DFT results

1. Sc4ZnGa (P-6m2), no spin: r²SCAN volume per atom 20.4 Å³/atom
2. TlAuO (Cmmm): rev-vdW-DF2 volume per atom 28.6 Å³/atom
3. Y3BeB5 (P-62m): r²SCAN volume per atom 12.8 Å³/atom
4. AgZrSe2 (P-3m1): r²SCAN+rVV10 volume per atom 21.4 Å³/atom
5. MgCuGe (P4/nmm): PBE volume per atom 16.9 Å³/atom
6. NaCa5Fe4O10 (C2): r²SCAN+U volume per atom 12.0 Å³/atom
7. NaCoMn2O6 (Cm): r²SCAN+U volume per atom 11.8 Å³/atom
8. Co2U5Ge2N8 (I4/mmm): PBE volume per atom 13.5 Å³/atom
9. LiMoGa2 (I4/mmm): r²SCAN volume per atom 14.3 Å³/atom
10. Pb2Bi2Te5 (P3m1): r²SCAN+rVV10 volume per atom 34.8 Å³/atom
11. CdMn3S4 (Pmn21): r²SCAN volume per atom 22.4 Å³/atom
12. dihafnium sulfide (P63/mmc): r²SCAN+rVV10 volume per atom 19.2 Å³/atom
13. Sc2CF2 (Pmmn): r²SCAN+rVV10 volume per atom 12.9 Å³/atom
14. BaSnCl6 (P63/m): r²SCAN+rVV10 volume per atom 29.4 Å³/atom
15. LiCo2BO4 (I-42m): r²SCAN volume per atom 9.4 Å³/atom
16. copper(II) hexafluorotitanate (P4/mmm): r²SCAN+U volume per atom 15.3 Å³/atom
17. potassium tetrachloroferrate(III) (C2): r²SCAN+U+rVV10 volume per atom 27.5 Å³/atom; vs experiment: KFeCl4 (P21): volume 29.37 Å³/atom (293 K, diffraction)
18. CsKPt (Pnma): r²SCAN volume per atom 35.6 Å³/atom
19. Ge2N2ICl (Pc): rev-vdW-DF2 volume per atom 22.2 Å³/atom
20. Eu2VI4Br2 (C2/m): PBE volume per atom 42.9 Å³/atom
21. Sr2CoO3F (Fmm2): r²SCAN+U volume per atom 13.6 Å³/atom
22. CsCaBiCl6 (P312): r²SCAN+rVV10 volume per atom 36.1 Å³/atom
23. Hf3Zr2FeSb3 (P-62m): r²SCAN+rVV10 volume per atom 20.2 Å³/atom
24. La4Sn2BrCl3 (P-3m1): r²SCAN+rVV10 volume per atom 31.6 Å³/atom